GeSb2S4, nanosheet, -0.5% biaxial strain in its plane; r2SCAN (remark: doubtful); ionization potential 5.0 eV
rock-salt KF, -2% uniaxial strain along [001]; PBEsol; lowest optical phonon at the zone centre (negative if imaginary) 175.7 cm⁻¹; mean electronic relative permittivity 2.028; long-wavelength refractive index (mean over directions) 1.424; birefringence (extraordinary less ordinary index) 0.000 [lab value: unstrained KF (Fm-3m): electronic permittivity 1.85, refractive index 1.36 (mean index)]
famatinite (Cu3SbS4), -0.75% biaxial strain in the (001) plane; LDA; energy relative to the unstrained cell 0.542 meV/atom; mean in-plane stress, positive in tension -0.663 GPa
geikielite (MgTiO3); PBE; bulk modulus 160 GPa [lab value: bulk modulus 161 GPa (single crystal, high-pressure single-crystal X-ray diffraction)]
6H-SiC (P63mc); LDA (remark: doubtful: it includes the strain energy of another functional's geometry); energy relative to the P3m1 structure -0.28 meV/atom
rhombohedral TlSbO3 (R-3), on the lattice of KSbO3; r2SCAN+rVV10 (remark: doubtful); hole mass (harmonic mean over directions) 2.269 m_e
PbZn5S6 (P3m1); PBE; hole mass (harmonic mean over directions) 0.556 m_e
rhombohedral Al2NP (R3m), +3.38% shear strain between [0001] and [1-100]; PBEsol0; computed band gap 0.8 eV
In2TeS (P4/mmm); LDA+SOC (remark: doubtful); mean Fermi velocity 6.668 10⁵ m/s
tetragonal SrCaRu2O6 (P4/mmm), at 12 GPa; MACE-MPA-0 (machine-learned potential); volume 12 Å³ per atom
1T-TiTe2 (P-3m1); PBE+D3(BJ); volume 25 Å³ per atom [lab value: volume 26.76 Å³/atom (diffraction)]
Ti2Ni2GeSi (P21/m), +1% biaxial strain in the (010) plane, other dimensions held; WC; computed band gap 0.0 eV
BAlSb2 (R3m); PBE; bulk modulus 62 GPa
Co6ZrSiGe5 (P-6m2); PBE; computed band gap 0.0 eV
rhombohedral InAlO3 (R32), -0.5% biaxial strain in the (0001) plane; revPBE+D3(BJ); energy relative to the unstrained cell 0.653 meV/atom; mean in-plane stress, positive in tension -2.036 GPa
trigonal TaSi2CGe2 (P3m1); PET-MAD-S 1.6 (machine-learned potential); shear modulus (Hill average) 44.28 GPa; Young's modulus (Hill average) 118.1 GPa; elastic constant C11 185.4 GPa; elastic constant C12 76.58 GPa; elastic constant C13 84.75 GPa; elastic constant C33 200.2 GPa
K2MnVF8 (P2/c); PBE+U; formation energy -3.1 eV per atom
tetragonal ordered Ga0.5Al0.5P (P-4m2), on the lattice of GaAlAs2; PBE+D3(BJ); lowest optical phonon at the zone centre (negative if imaginary) 130.7 cm⁻¹
La2NiZnO6 (R-3), -1.5% uniaxial strain along [0001]; MACE-MPA-0 (machine-learned potential); energy relative to the unstrained cell 1.603 meV/atom; uniaxial stress, positive in tension -2.883 GPa
tetragonal MnFeNi (I4mm), +2.25% uniaxial strain along [001], other dimensions held; PBE (remark: not the ground state); density of states within about 0.2 eV of the Fermi level 1.383 states/eV per atom; mean Fermi velocity 2.231 10⁵ m/s; spin polarisation near the Fermi level 49.62 %; largest spin moment on one atom 2.318 μB; energy relative to the unstrained cell 5.219 meV/atom; uniaxial stress, positive in tension 6.534 GPa
Pb3HfTi2O9 (Cmmm); rSCAN; computed band gap 2.4 eV
In3Na5O4 (Pmm2), -1% uniaxial strain along [010]; r2SCAN; lattice constant a 3.515 Å; lattice constant b 7.530 Å; lattice constant c 8.044 Å; density 4.082 g/cm³; mean distance to the nearest neighbour 2.241 Å; shortest distance from In to its first shell of neighbours 2.138 Å
monoclinic ordered Zr0.5Ti0.5N (C2/m); r2SCAN; lattice constant a 13.68 Å; lattice constant b 3.128 Å; lattice constant c 6.256 Å; density 6.393 g/cm³; mean distance to the nearest neighbour 2.169 Å; β of the conventional cell 103.3 °
Hf3Co3GeSi2 (P-6); rVV10; volume 15 Å³ per atom
hexagonal HfCl3 (P6_3/mcm), at 0.5 GPa; r2SCAN+D3(BJ); change in volume -2.969 %
hexagonal ordered Si0.5Ge0.5 (P6_3/mmc); rVV10; density of states within about 0.2 eV of the Fermi level 0.370 states/eV per atom
rhombohedral ordered In1.5Al0.5O3 (R3); PBE0@PBE; computed band gap 3.8 eV
LaYPt4Ga4 (P4mm), -1% biaxial strain in the (001) plane; PBEsol; lattice constant a 4.114 Å; lattice constant c 10.83 Å; density 11.66 g/cm³; mean distance to the nearest neighbour 2.623 Å; shortest distance from Ga to its first shell of neighbours 2.425 Å; longest distance from Ga to its first shell of neighbours 2.561 Å
hexagonal CrNiAs (P-62m); PBEsol; net magnetic moment 0.9 μB per atom [lab value: saturation moment per atom 0.3713 μB (powder, 4.2 K, SQUID magnetometry)]
tetragonal FeGa2Te4 (P-42m), +3% biaxial strain in the (001) plane; HSEsol (remark: not the ground state); net magnetic moment 0.6 μB per atom
rhombohedral InGaO3 (R32), -1.2% biaxial strain in the (0001) plane; PBE; mean electron effective mass 0.17 electron masses
orthorhombic Mo2PtAg (Pmm2); revPBE; density of states within about 0.2 eV of the Fermi level 0.568 states/eV per atom